- SnMg2SiN4 (No. 121), P = 4 GPa: HSE06 calculated energy band gap 2.83 eV
- CuAg3 (No. 221): r2SCAN+D3(BJ) formation energy from the elements 0.09 eV per atom
- VSn (I4/mmm): WC (remark: doubtful: it includes the strain energy of another functional's geometry) energy per atom referenced to the P6/mmm structure 19.38 meV per atom
- Sr4O2IBr3 (No. 8): r2SCAN density 4.336 g/cm^3, mean nearest-neighbor separation 2.701 Å, a 14.26 Å, b-axis lattice constant 6.392 Å, unit-cell parameter c 7.257 Å, angle between the a and c axes of the conventional cell 119.9 degrees
- Al3GaP3As (No. 25): BEEF-vdW calculated smallest valence-to-conduction band gap at the same k-point 1.771 eV
- ZrAl3-type InPd3, +2% biaxial (100) strain at constant perpendicular cell length: PBEsol (remark: doubtful: the average over energy may be far from the value at the Fermi level itself, and can even change the other way) density of states N(E) averaged over approximately EF ± 0.2 eV 0.496 states/eV per atom
- Al2In3SbTe6 (No. 12): PBEsol (remark: without LO-TO splitting) top zone-centre optical mode 226 cm-1
- Sc3GeSe2 (No. 71), -3% [100] uniaxial strain: LDA density of states N(E) averaged over approximately EF ± 0.2 eV 0.361 states/eV per atom, strain energy 7.050 meV per atom, uniaxial stress (tension positive) -3.778 GPa
- Ni2AgRu3 (No. 156): HSE06 (remark: doubtful) formation energy from the elements 0.14 eV per atom
- CsNa2SbSe2S2 (Fmm2): LDA (remark: doubtful: it includes the strain energy of another functional's geometry) formation energy from the elements -0.82 eV per atom
- Pd4Y3LaO10 (No. 6), (001) in-plane biaxial strain of +2.4%: PBEsol calculated smallest valence-to-conduction band gap at the same k-point 1.163 eV
- PdRbO6Br (No. 149): PBEsol mean atomic volume 15.3 A^3/atom
- wurtzite ZnTe (P63mc), +0.75% uniaxial strain along [11-20]: PBEsol mean atomic volume 28.0 A^3/atom; vs lab value: unstrained ZnTe (P63mc): volume 27.59 Å³/atom (diffraction)
- Al2Ga2PAs3 (No. 38), with the lattice vectors of Ga2Al2PSb3: evGW0@r2SCAN calculated smallest valence-to-conduction band gap at the same k-point 0.926 eV
- Mo3V3Ge2Si (No. 189): LDA formation energy from the elements -0.29 eV per atom
- AlGaB2P4 (No. 6), (100) in-plane biaxial strain of -0.8%: HSE06 calculated energy band gap 1.07 eV